First-principles data

We ran r2SCAN meta-GGA on CrMn3Ni2 (Amm2) (+2.4% biaxial strain in the (001) plane) and found that its mean atomic volume is 10.8 Å^3/atom.
We ran DFT-LDA on Ba3SiSe (#74) and found that its mean atomic volume is 40.5 Å^3/atom.
We ran SCAN on RhGeS (#14) and found that its mean atomic volume is 16.3 Å^3/atom.
We ran PET-MAD-S 1.6 (machine-learned potential) on GaAl6N4As3 (R3m) and found that its mean atomic volume is 15.0 Å^3/atom.
When Mg2AgCl5 (Cmcm) is calculated with r2SCAN+D3(BJ), the mean atomic volume is 22.2 Å^3/atom.
We ran SevenNet-0 (machine-learned potential) on Hf4InGa (#12) (remark: doubtful: it relaxed to a cell whose proportions differ from the given one's by over 8%) and found that its mean atomic volume is 20.9 Å^3/atom.
When GaAl4PAs4 (#44) is calculated with GGA-PBEsol, the mean atomic volume is 22.4 Å^3/atom.
We ran GGA-PBEsol on Ba4Hg2AsP3 (#1) (P1 chemical order, 38% hetero-pairs) (remark: doubtful: it relaxed to a cell whose proportions differ from the given one's by over 8%) and found that its mean atomic volume is 29.8 Å^3/atom.
We ran rVV10 on C12H12Br12 (P-1) and found that its mean atomic volume is 16.2 Å^3/atom.
When Ru2Co2Ag (#107) is calculated with PET-OMat-S (machine-learned potential), the mean atomic volume is 13.3 Å^3/atom.
As measured, unstrained C16H10HgN4S4 (C2) has a volume of 12.51 Å³/atom (105 K, diffraction). When C16H10HgN4S4 (#5) ((001) biaxial strain, ε = -2.4%) is calculated with rVV10, the mean atomic volume is 11.8 Å^3/atom.
When Ta5Au3 (P4/mmm) is calculated with EAM (force field) (remark: doubtful: it relaxed to a cell whose proportions differ from the given one's by over 8%), the mean atomic volume is 17.8 Å^3/atom.
We ran DFT-LDA on Mg2Sc2Co (I4/mmm) and found that its mean atomic volume is 18.7 Å^3/atom.
When Zr4SnC2Se (#187) ((0001) biaxial strain, ε = -1.5%) is calculated with SevenNet-l3i5 (machine-learned potential), the mean atomic volume is 17.2 Å^3/atom.
Experiment gives unstrained AgAlS2 (P3m1) a volume of 18.14 Å³/atom (diffraction). We ran WC on AgAlS2 (silver aluminum sulfide) (#156) (under uniaxial strain of -1% in the [11-20] direction) and found that its mean atomic volume is 18.1 Å^3/atom.
When MgMnSe2 (#123) (under an applied pressure of 10 GPa) is calculated with MACE-MPA-0 (machine-learned potential) (remark: not the ground state), the mean atomic volume is 18.1 Å^3/atom.